| compound | symmetry | case | functional | remark | result | measured |
|---|---|---|---|---|---|---|
| Ti4Pt3NiSi8 | Pm | -2% uniaxial strain along [001] | DFT-PBE | - | maximum first-shell bond length around platinum 2.941 angstrom; mean transverse normal strain 0.715 % | - |
| Fe₂PtPd₃Ni₂ | Pmm2 | - | PW91 | doubtful: it includes the strain energy of another functional's geometry | E_f -0.07 eV/atom | - |
| PdPBr | P2₁2₁2₁ | -1.5% biaxial strain in the (100) plane, other dimensions held | DFT-PBE | - | average distance from each atom to its closest neighbor 2.323 angstrom; shortest Pd–neighbor distance in the first coordination shell 2.312 angstrom; maximum first-shell bond length around palladium 2.619 angstrom | - |
| BaCdAs₂O₇ | P1̄ | - | CHGNet 0.3.0 (machine-learned potential) | - | mean atomic volume 15.6 A^3/atom | - |
| L10 NiFe | - | - | DFT-PBEsol | - | mean atomic volume 10.8 A^3/atom | volume = 11.49 Å³/atom (diffraction) |
| cubic SrF₂ | Fm3̄m | - | DFT-PBEsol | - | a-axis length 5.758 angstrom; D_calc 4.371 g cm⁻³; average distance from each atom to its closest neighbor 2.493 angstrom | a = 5.78 Å, density = 4.2 g/cm³ |
| rock-salt HfN | - | - | optB88-vdW | - | c44 114.5 GPa; isotropic Poisson ratio (VRH) 0.263; speed of sound (longitudinal, polycrystalline) 5.941 km s⁻¹; polycrystalline transverse sound velocity 3.371 km s⁻¹; Debye characteristic temperature from elastic data 492.4 K | C44 = 150 GPa (295 K, neutron scattering), Poisson's ratio = 0.25 (cubic), Debye temperature = 421 K (calorimetric) |
| BaCoFeAs₂ | I4̄m2 | - | DFT-PBEsol | - | DOS near E_F (about ±0.2 eV) 0.555 states/eV per atom | - |